Computed values

| compound | space group | case | theory | remark | result | measured |
|---|---|---|---|---|---|---|
| Ca4ReN4 | P-1 | - | r2SCAN meta-GGA | - | site magnetic moment (max.) 0.16 Bohr magnetons; μ_0M 0.00 T; FM stabilisation energy against the most favourable competing order -24 meV per magnetic atom | - |
| KNd2NbO6 | C2/m | (001) surface | r2SCAN meta-GGA | 4f levels left out | valence band maximum below the vacuum level 4.34 eV | - |
| TiNbAs | Pnma | - | r2SCAN meta-GGA | - | average volume per atom 16.2 Å^3/atom | - |
| Ca2InN | Cmcm | - | DFT-LDA | - | average volume per atom 20.4 Å^3/atom | volume = 22.16 Å³/atom (diffraction) |
| Ca3InSn3 | C2/m | - | r²SCAN+rVV10 | - | ΔE_f -0.66 eV atom⁻¹ | - |
| SrPt5Si2 | Immm | (1 0 0)-oriented surface | r2SCAN meta-GGA | - | surface energy per unit area 1.36 J/m2 | - |
| Ni3RhSi4 | P21/m | (1 1 0)-oriented surface, no spin | RPBE | - | work function φ 4.51 eV | - |
| WC-type molybdenum mononitride | P-6m2 | - | r2SCAN meta-GGA | - | elongation of the crystal's equilibrium form 1; degree of flatness of the equilibrium particle shape 1.09; fraction of the Wulff shape covered by the predominant {hkl} family 37 %; weighted surface energy of the Wulff shape 1.75 J/m2; 5 nm particle formation energy -0.267 eV atom⁻¹; particle sphericity from the Wulff construction 0.96 | - |
| Pt4Sn5 | P63/mmc | - | r²SCAN+rVV10 | - | incompressibility 136 GPa | - |
| LiGeTe2 | P-1 | - | r2SCAN meta-GGA | - | electronic contribution to the dielectric constant from r2SCAN 8.61 | - |
| Bi7Zn16AlV8O48 | P1 | - | r2SCAN meta-GGA | - | ΔE_f -1.96 eV atom⁻¹ | - |
| ordered Hf0.5Zr2Ti0.5Si2 | P4/m | (1 3 0)-oriented surface | r2SCAN meta-GGA | - | surface energy per unit area 2.12 J/m2 | - |